Computed values

## L12 PtNi3 [Pm-3m, No. 221], in the unit cell of PtCu3
SevenNet-0 (machine-learned potential) results
remark: without LO-TO splitting
maximum zone-center phonon frequency (no LO-TO splitting): 214 cm⁻¹

## Li2BiNbO6 [R3, No. 146]
PBE0@PBE results
calculated E_gap: 3.79 eV

## Sn2SSe3 [P3m1, No. 156], pressure: 6 GPa
HSE results
calculated direct band gap: 1.145 eV

## W2MoReS8 [P3m1]
rev-vdW-DF2 results
average DOS within approximately ±0.4 eV of the Fermi level: 0.248 states/eV per atom

## Cd6ZnSTe6 [Cm, No. 8]
GGA-PBEsol results
volume per atom: 31.7 Å^3/atom

## GeSi7C8 [P3m1, No. 156]
GGA-PBE results
volumetric mass density: 3.518 g cm⁻³
⟨d_NN⟩: 1.905 Å
lattice parameter a: 3.121 Å
c: 20.44 Å
average Ge-site bond length (4 nearest neighbors): 1.960 Å

## P-gold(I) bromide
PBE+D4 results
volume per atom: 27.3 Å^3/atom
measured: volume = 28.02 Å³/atom (diffraction)

## GdRuB4 [Pbam]
PBE+U results
largest local spin magnetic moment μ_spin: 6.860 μB

## cubic STO, pressure: 3 GPa
GW (G0W0 from PBE) results
calculated E_gap: 3.35 eV
measured: SrTiO3 (cubic perovskite, Pm-3m) at ambient pressure: band gap = 3.2 eV

## WMoN2 [Pmm2, No. 25]
GGA-PBEsol results
average DOS within approximately ±0.2 eV of the Fermi level: 0.510 states/eV per atom
average Fermi velocity: 5.603 10⁵ m/s

## In3Ga3S2Se4 [Cm, No. 8], uniaxial strain ε = -2% along [100]
r²SCAN+D3(BJ) results
calculated direct band gap: 1.026 eV

## alpha-tin monoxide [P4/nmm, No. 129], +3.6% (001) biaxial strain, out-of-plane dimension fixed
PBE+D3 results
remark: without LO-TO splitting
maximum zone-center phonon frequency (no LO-TO splitting): 364 cm⁻¹

## ErS2 [P4/nmm, No. 129]
r²SCAN results
largest local spin magnetic moment μ_spin: 2.874 μB

## germanium tetrafluoride (GeF4), nanosheet
r²SCAN+SOC results
CBM depth below vacuum: 5.54 eV

## SiSn [R3m, No. 160]
PET-OMAD-S (machine-learned potential) results
volume per atom: 26.9 Å^3/atom

## La2Fe3C6 [Cmmm, No. 65]
GGA-PBE results
E_f: 0.19 eV atom⁻¹

## In2Ga2Se3Te [Cm, No. 8]
PBE+D3(BJ) results
harmonic mean of the directional hole effective masses: 0.126 m_0
G_Hill: 16.07 GPa
VRH Young's modulus: 40.48 GPa

## tungsten phosphide (WP) [P-6m2, No. 187]
PET-MAD-S 1.6 (machine-learned potential) results
G_Hill: 130.5 GPa
VRH Young's modulus: 334.1 GPa
c11: 374.3 GPa
c12: 144.8 GPa
c13: 198.6 GPa
c33: 486.6 GPa

## Pt4GeSi3 [Pm, No. 6]
PET-OMAD-S (machine-learned potential) results
E_f: -0.68 eV atom⁻¹

## ScMn4Al8 [I4/mmm, No. 139]
AM05 results
average DOS within approximately ±0.4 eV of the Fermi level: 0.669 states/eV per atom

## Si3CGe2 [Cm, No. 8], (010) in-plane biaxial strain of -1%
r²SCAN results
average DOS within approximately ±0.4 eV of the Fermi level: 0.112 states/eV per atom

## NbRuMo [P3m1]
MACE-MPA-0 (machine-learned potential) results
lowest ω_opt(Γ) (< 0 if imaginary): 93.09 cm⁻¹

## TaNbO4 [Pmmm, No. 47]
PET-OMat-S (machine-learned potential) results
volume per atom: 12.1 Å^3/atom

## HgZnTe2 [P3m1, No. 156], in the unit cell of CdZnTe2
PET-OMat-S+D3(BJ) (machine-learned potential) results
lowest ω_opt(Γ) (< 0 if imaginary): 22.76 cm⁻¹